Sb3 Sc1 Te6 [R3m] by PBE+D3(BJ) -> volume 30.8 Å³ per atom
Bi1 K1 O6 Ti2 [Pmm2] by DFT-PBEsol -> volume 12.6 Å³ per atom
HgZnTe2 [P-4m2], -1.5% uniaxial strain along [001] by PET-OMat-S (machine-learned potential) -> volume 32.9 Å³ per atom
Al1 Ru1 [P2₁3] by DFT (LDA) -> volume 13.4 Å³ per atom; vs experiment: Al1 Ru1 (Pm-3m): volume = 13.39 Å³/atom (diffraction)
ordered Zr₀.₂₅Ti₀.₇₅O₂ [C222], +1% axial strain in the [010] direction by DFT-PBE -> volume 12.5 Å³ per atom
In1 N3 Sc1 Y1 [P-3m1], P-3m1 ordering, 33% unlike pairs by DFT-PBEsol -> volume 12.7 Å³ per atom
Cd3 Zr1 [Pm-3m] by DFT-PBEsol -> volume 20.5 Å³ per atom; vs experiment: Cd3 Zr1 (P4/mmm): volume = 20.99 Å³/atom (diffraction)
Mg1 W2 [Fd-3m] by DFT (r2SCAN) -> volume 18.0 Å³ per atom
Be [P6₃/mmc], -0.8% biaxial strain parallel to (0001) by DFT-PBEsol -> volume 7.7 Å³ per atom; vs experiment: unstrained Be (P63/mmc): volume = 8.11 Å³/atom (diffraction)
Ag1 Cu1 Zn2 [P4/mmm], +1.5% axial strain in the [110] direction by DFT-PBEsol -> volume 13.7 Å³ per atom
P3 Sn1 [R-3m], +4.5% axial strain in the [0001] direction by optB88-vdW -> volume 22.5 Å³ per atom; vs experiment: unstrained P3 Sn1 (R-3m): volume = 20.65 Å³/atom (diffraction)
Li2 O3 Si1 [Cmc2₁], -3.6% biaxial strain parallel to (001) by rigid-ion Morse (force field) -> volume 9.6 Å³ per atom; vs experiment: unstrained Li2 O3 Si1 (Cmc21): volume = 9.84 Å³/atom (diffraction)
ordered WSe₀.₂₅S₁.₇₅ [Cm] by PBE+D3(BJ) -> volume 17.7 Å³ per atom
H4 K4 Ni1 Pt1 [P4/mmm] by DFT-PBEsol -> volume 19.4 Å³ per atom
orthorhombic BeSiN₂, P = 2.5 GPa by SevenNet-l3i5 (machine-learned potential) -> volume 8.4 Å³ per atom; vs experiment: BeSiN2 (Pna21) at ambient pressure: volume = 8.36 Å³/atom (diffraction)
O6 Ru2 Sn1 Sr1 [P4/mmm], P = 8 GPa by PET-OMat-S (machine-learned potential) -> volume 11.9 Å³ per atom
beta-NiZn [Pm-3m] by RPBE -> volume 12.3 Å³ per atom; vs experiment: volume = 12.30 Å³/atom (diffraction)
Al1 Cu1 Mo1 Ni1 [Pmmm], +0.5% biaxial strain parallel to (001) by DFT-PBEsol -> volume 12.9 Å³ per atom
Sc2AlN3 [C2/m] by DFT-PBE -> volume 10.6 Å³ per atom
N2 Ta1 W1 [Pmm2] by PET-OMat-S (machine-learned potential) -> volume 10.7 Å³ per atom
wurtzite GaN [P6₃mc], +2.4% biaxial strain parallel to (11-20) by PET-MAD-S 1.6+D3(BJ) (machine-learned potential) -> volume 11.7 Å³ per atom; vs experiment: unstrained GaN (P63mc): volume = 11.52 Å³/atom (diffraction)
Hf1 Nb1 Se4 [R-3m], P = 6 GPa by rev-vdW-DF2 -> volume 19.4 Å³ per atom
ordered Ni₂Ge₀.₅Si₀.₅ [P-6m2] by DFT (r2SCAN) -> volume 11.1 Å³ per atom
Na2 O6 Si2 Zn1 [Fdd2], +2.25% axial strain in the [010] direction by DFT-PBE -> volume 13.5 Å³ per atom; vs experiment: unstrained Na2 O6 Si2 Zn1 (Fdd2): volume = 12.87 Å³/atom (diffraction)
Au6 Pd1 Pt1 [P4/mmm] by DFT-PBE -> volume 17.3 Å³ per atom
Ge1 Si13 [R3m], +1.2% biaxial strain parallel to (0001) by DFT-PBEsol -> volume 20.6 Å³ per atom
Na1 S2 Y1 [R-3m] by DFT (r2SCAN) -> volume 22.6 Å³ per atom; vs experiment: volume = 22.49 Å³/atom (302 K, diffraction)
CuCo4AlSe8 [F-43m] by DFT (LDA) -> volume 17.4 Å³ per atom
Li2 Pd1 [R3m] by PET-OMAD-S (machine-learned potential) -> volume 15.1 Å³ per atom; vs experiment: Li2 Pd1 (P6/mmm): volume = 14.09 Å³/atom (diffraction)
delafossite CuRhO₂ [R-3m] by PET-OMAD-S (machine-learned potential) -> volume 11.5 Å³ per atom; vs experiment: volume = 11.71 Å³/atom (diffraction)
rock salt SrS, +1% axial strain in the [001] direction by PBEsol+D3(BJ) -> volume 25.8 Å³ per atom; vs experiment: unstrained SrS (Fm-3m): volume = 27.26 Å³/atom (diffraction)
As1 O1 Ta1 [P2₁/c] by DFT (r2SCAN) -> volume 15.5 Å³ per atom